{"formula": "Ag₃TeSe₃Br", "sg": "R3m", "xc": "HISS", "calculated bandgap energy [eV]": 2.08}
{"formula": "MgGeP2", "sg": "P-4m2", "case": "-0.5% uniaxial strain along [100]", "xc": "EV93", "calculated bandgap energy [eV]": 0.70, "experiment": "unstrained MgGeP2 (sphalerite, F-43m): band gap = 2.0 eV"}
{"formula": "BaMgOS", "sg": "P6₃mc", "xc": "PBEsol+D3(BJ)", "calculated bandgap energy [eV]": 3.32}
{"formula": "rock-salt zinc monoxide", "case": "+0.5% uniaxial strain along [001]", "xc": "DFT-HSE06", "calculated bandgap energy [eV]": 2.68, "experiment": "unstrained ZnO (P63mc): band gap = 3.37 eV (300 K)"}
{"formula": "potassium hexafluoroarsenate(V) (KAsF₆)", "sg": "R3̄", "xc": "rVV10", "calculated bandgap energy [eV]": 5.11}
{"formula": "La6BiS12", "sg": "R-3", "xc": "DFT-HSE06", "calculated bandgap energy [eV]": 0.00}
{"formula": "MgZn₂O₃", "sg": "Immm", "xc": "DD-r²SCANH", "calculated bandgap energy [eV]": 4.39, "experiment": "MgZn2O3 (alloy, P63mc): band gap = 3.99 eV (film, optical transmission)"}
{"formula": "distrontium silicate (Sr₂SiO₄)", "sg": "I4/mmm", "xc": "r²SCAN+D3(BJ)", "calculated bandgap energy [eV]": 4.71}
{"formula": "PbB₂SeS₃", "sg": "C2", "xc": "DFT-HSE06", "calculated bandgap energy [eV]": 2.90}
{"formula": "La₂YScO₆", "sg": "P6̄m2", "xc": "DFT-PBEsol", "calculated bandgap energy [eV]": 1.60}
{"formula": "Sr₄ZnCuO₆", "sg": "C2/m", "xc": "DFT-PBEsol", "calculated bandgap energy [eV]": 0.43}
{"formula": "PbSiC", "sg": "Cm", "xc": "HISS+SOC", "calculated bandgap energy [eV]": 0.00}
{"formula": "D03 Mg3Y", "sg": "Fm-3m", "xc": "HISS", "calculated bandgap energy [eV]": 0.00}
{"formula": "CsKPdGe₂", "sg": "P6̄m2", "xc": "DFT-HSE06", "calculated bandgap energy [eV]": 0.86}
{"formula": "Co₃Cu", "sg": "P4/mmm", "xc": "DFT-HSE06", "calculated bandgap energy [eV]": 0.00}
{"formula": "AsTe₂", "sg": "P3̄m1", "xc": "DFT-r2SCAN", "calculated bandgap energy [eV]": 0.00}